DFT results

formula; space group; case; lab value; functional; volume [Å³ per atom]
LiFeN; Pmma; -; -; r2SCAN meta-GGA; 10.9
monoclinic lead zinc tungsten oxide Pb₂ZnWO₆; C2; -; -; r2SCAN meta-GGA; 13.9
hexagonal titanium tantalum nitride TiTaN₂; P6₃/mmc; -; -; DFT (PBE); 10.2
monoclinic Co-Ir-Pt compound Co₂₁Ir₂Pt₆; C2/m; -; -; r2SCAN meta-GGA; 12.2
Rb5Cd2Tl11; Amm2; -; -; r²SCAN+rVV10; 35.2
orthorhombic hafnium iridium hydride HfIrH; Cmcm; non-spin-polarized; -; r2SCAN meta-GGA; 12.8
tetragonal lithium ruthenium zinc phosphide Li₃Ru₂ZnP₃; P4/nmm; non-spin-polarized; -; r2SCAN meta-GGA; 15.4
tetragonal Zr-Bi compound Zr₃Bi; I4̄; -; -; r2SCAN meta-GGA; 24.2
monoclinic potassium silver chloride KAgCl₃; C2/m; -; -; r²SCAN+rVV10; 25.1
cubic Mg-Mn-Au compound MgMnAu₂; Fm3̄m; -; -; r2SCAN meta-GGA; 16.9
orthorhombic potassium copper niobium selenide K₂CuNbSe₄; Fddd; -; -; r²SCANh; 29.5
monoclinic zinc zirconium nitride ZnZrN₂; P2₁/c; -; -; DFT (PBE); 12.7
cubic scandium nickel arsenide ScNiAs; F4̄3m; -; -; r2SCAN meta-GGA; 16.2
Ba3Ge4Se; P-43m; -; -; r²SCAN+rVV10; 33.5
trigonal AgGaP₂Se₆; P3̄1c; -; volume = 23.44 Å³/atom (diffraction); r²SCAN+D4; 23.7
Zr2Pt3Zn; P4/mmm; -; -; r2SCAN meta-GGA; 17.3
orthorhombic cesium thallium fluoride CsTl₃F₄; Pmc2₁; -; -; r2SCAN meta-GGA; 23.8
tetragonal Ir-In compound IrIn₄; I4/mmm; -; -; r2SCAN meta-GGA; 24.5
orthorhombic potassium copper phosphide K₂CuP; Cmcm; -; -; DFT (PBE); 26.9
RbLiMoO4; Cc; -; -; HSE06 hybrid DFT; 18.9
trigonal zinc manganese sulfide ZnMnS₂; P3m1; -; -; r²SCAN+rVV10; 20.2
tetragonal Cs₃W₂NCl₁₀; I4/mmm; -; -; r²SCAN+U+rVV10; 30.0
orthorhombic sodium cobalt oxide Na₂CoO₃; Cmcm; -; -; r2SCAN meta-GGA; 14.2
MoSi2O5(AsO4); P21/c; -; -; r²SCAN+U; 13.0
monoclinic CrO(SO₄); Cm; -; -; r²SCAN+U; 12.3
rhombohedral U-Ti compound UTi₂; R3m; -; -; r²SCAN+D4; 18.4
rhombohedral lithium strontium arsenide Li₄SrAs₂; R3̄m; -; -; DFT (PBE); 19.4
hexagonal Hf₆PoTe₂; P6₃/mcm; -; -; r2SCAN meta-GGA; 23.9
monoclinic calcium iron sulfide CaFe₂S₄; C2/c; -; -; r2SCAN meta-GGA; 22.7
Li3ScCl6; C2/m; -; -; r2SCAN meta-GGA; 20.7
cubic zirconium tantalum carbide Zr₆Ta₂C₇; Fm3̄m; -; -; r2SCAN meta-GGA; 13.2
rhombohedral Cu₄BS₃; R3̄; -; -; HSE06 hybrid DFT; 15.8